The (110) surface of CuGaAl [F-43m] (10.1 Å film) was studied in PBE+D4, where its vacuum work function equals 4.52 eV.
Ag at the Au position (Ag_Au) (site 1 of 2) in In₂Sn₂Au [C2, no. 5] (1 out of 6) was studied in DFT (PBEsol), where its electronic DOS in a window of about ±0.4 eV centered on the Fermi energy equals 0.412 states/eV per atom.
ZrHf₃O₈ [Amm2, no. 38] was studied in HSE06@PBE, where its calculated widest band gap in the vicinity of the Fermi level equals 6.371 eV and its calculated ε(lowest unoccupied) − ε(highest occupied) equals 6.371 eV.
Within rev-vdW-DF2, ZrWSeTe₃ [P3m1, no. 156] is found to have an electronic DOS in a window of about ±0.4 eV centered on the Fermi energy of 0.448 states/eV per atom.
Within DFT (PBE), Te at the Br position (Te_Br) in a sheet of Sc₂F₃Br₃ (1 out of 12) is found to have a total spin moment per cell of 1 Bohr magnetons and a maximum site-projected spin moment of 0.433 Bohr magnetons.
L11 NiCu [R-3m] was studied in optB88-vdW, where its mean atomic volume equals 11.3 Å³ per atom.
Within PBE+D3, a neutral vacant Li site (Va_Li) (next to 1 Bi, 10 Li and 3 Sb) in Li₆SbBi [R3̄m, no. 166] (in-plane biaxial strain of -0.5%, (0001) orientation (pseudocubic {111}), 32-atom simulation cell) (remark: doubtful) is found to have a total spin moment per cell of 0.000 Bohr magnetons and a maximum site-projected spin moment of 0.000 Bohr magnetons.
The (001) surface of SnGeO4 [P-421m] (12.2 Å film) was studied in DFT (PBE), where its electron affinity equals 5.73 eV.
A (0001)-oriented surface of hcp Ru [P6₃/mmc, no. 194] (4.3 Å slab) was studied in DFT (PBEsol), where its vacuum work function equals 5.22 eV. In experiments on it, the work function is 5.51 eV ((0001) face).
The (11-20) surface of AuCuSn2 [P-6m2] (6.5 Å film) was studied in DFT (PBE), where its surface energy equals 0.71 J/m2.
In₄Sb₃P [P4̄3m, no. 215] was studied in DFT (PBEsol), where its mass per unit volume equals 5.520 g/cm3, its average distance from each atom to its closest neighbor equals 2.683 angstrom, its a-axis lattice constant equals 6.361 angstrom, its mean interatomic distance between phosphorus and its 4 nearest neighbouring atoms equals 2.609 angstrom and its mean interatomic distance between antimony and its 4 nearest neighbouring atoms equals 2.806 angstrom.
Within PBE+D4, GaAl₇Te₃Se₃S₂ [Pm, no. 6] is found to have a direction-averaged hole mass m_h (harmonic mean) of 0.331 m0.
A (112̄0)-oriented surface of AuPtBa₂As₂ [P6̄m2, no. 187] (4.4 Å slab) was studied in DFT (PBEsol), where its vacuum work function equals 3.30 eV.
In2S3 [R-3c] was studied in HSE06@PBE, where its calculated E_g equals 1.68 eV. Experimentally, In2S3 (β, I41/amd) has a band gap of 2.0 eV (direct).
Within hybrid DFT (HSE06), Sn₃SeTe₂ [P3̄m1, no. 164] (remark: doubtful: the k-points may have missed a band edge, or a crossing of bands) is found to have a calculated ε(lowest unoccupied) − ε(highest occupied) of 0.081 eV.
NiPtSi₂ [Pmn2₁, no. 31] was studied in DFT (PBEsol), where its electronic DOS in a window of about ±0.2 eV centered on the Fermi energy equals 0.289 states/eV per atom.
A (111)-oriented surface of cuprite Cu₂O (7.3 Å slab) was studied in DFT (r2SCAN), where its calculated smallest direct gap equals 0.806 eV. In the lab, bulk Cu2O (Pn-3m) shows a band gap of 2.1 eV (direct).
Within rSCAN, a (0001)-oriented surface of hexagonal NbSi₂ (10.9 Å slab) (remark: doubtful: it includes the strain energy of another functional's geometry) is found to have a surface energy of 2.37 J/m2.
Within DFT (PBEsol), Al₂GeSiO₇ [Cm, no. 8] is found to have a closest atom–atom distance of 1.593 angstrom.
Fe₆LiSiGe₃ [R3m, no. 160] was studied in PET-OMat-S (machine-learned potential), where its heat of formation equals -0.20 eV/atom.
Zr substituting for Hf in CaHfAs2 [R-3m] (under -0.5% of biaxial strain in the (0001) plane ({111} on the underlying cubic axes), 1 in 7) was studied in DFT (PBE) (remark: doubtful: it includes the strain energy of another functional's geometry), where its substitution energy E_sub equals -0.11 eV.
A sheet of alpha-GeSe [Pnma] (1 layer) was studied in hybrid DFT (HSE06), where its calculated E_g equals 1.59 eV. As measured, GeSe (Pnma) has a band gap of 1.26 eV (nanostructure, 4 layers, diffuse reflectance).
The (10-10) surface of w-BN [P63mc] (11.0 Å film) was studied in DFT (PBEsol), where its surface energy equals 2.29 J/m2.
A (100)-oriented surface of CoTiSi [Pnma, no. 62] (12.2 Å slab) was studied in DFT (PBEsol) (remark: doubtful: it includes the strain energy of another functional's geometry), where its surface energy equals 2.90 J/m2.